Calculated properties

TlAgZn2As2Se4S2 (I222) by hybrid DFT (HSE06) -> calculated band-gap energy 1.86 eV
ZnCo2O4 (Fd-3m) by hybrid DFT (HSE06) -> calculated band-gap energy 4.01 eV [measured: ZnCo2O4 (Fd-3m): band gap = 1.3 eV (film, x-ray photoemission and absorption with optical spectroscopy)]
orthorhombic Se6S2 (Fddd) by DFT (r2SCAN) -> calculated band-gap energy 1.83 eV
cubic Ba6ThO8 (Fm-3m) by DD-RSH-CAM with spin-orbit coupling -> calculated band-gap energy 5.38 eV
trigonal GaSi3Se (P-3m1) by hybrid DFT (HSE06) -> calculated band-gap energy 1.28 eV
orthorhombic Ba4In2O7 (Cmcm) by r²SCAN+rVV10 -> calculated band-gap energy 2.01 eV
orthorhombic Pb2ZrO4 (Ccce) by hybrid DFT (HSE06) -> calculated band-gap energy 3.40 eV
monoclinic SrMoO4 (P21/c) by r²SCAN+U -> calculated band-gap energy 4.69 eV